DFT results

Compound, Symmetry, Case, observed, Method, Volume [Å³ per atom]
YLaCl6, No. 174, ε_biax = +3% in the (0001) plane, -, r²SCAN, 26.1
fluorite-type nickel disilicide, -, -, volume = 13.17 Å³/atom (diffraction), GFN1-xTB (tight binding), 15.0